Simulation summary

r2SCAN run on manganese nickel nitride (P-4m2) finished: volume per atom = 11.7 Å3/atom; vs experimental value: Mn3NiN (Pm-3m): volume = 11.74 Å³/atom (diffraction)
MACE-MPA-0 (machine-learned potential) run on Ag10 Au1 Pt1 (Fmmm), +3% biaxial strain in the (100) plane finished: lowest zone-center optical phonon frequency (negative if imaginary) = 35.39 cm-1
HSE06 run on Al2 Au2 Ti1 Zr1 (C2/m) finished: theoretical band gap E_g = 0.00 eV
r²SCAN+D3(BJ) run on Pt1 S3 Se1 V1 (P3m1) finished: volume per atom = 19.2 Å3/atom
PBEsol run on VRuAgZn (F-43m) finished: lowest zone-center optical phonon frequency (negative if imaginary) = 141.3 cm-1
HSE06 run on In1 Y2 Zn1 (Fm-3m), +1.5% biaxial strain in the (110) plane finished: theoretical band gap E_g = 0.00 eV
PBEsol run on Ba1 Ca2 O5 Sr2 (C2/m) finished: CBM effective mass = 0.53 m_e
TM run on fluorite-type PtSn2 (remark: doubtful) finished: average DOS within approximately ±0.4 eV of the Fermi level = 0.423 states/eV per atom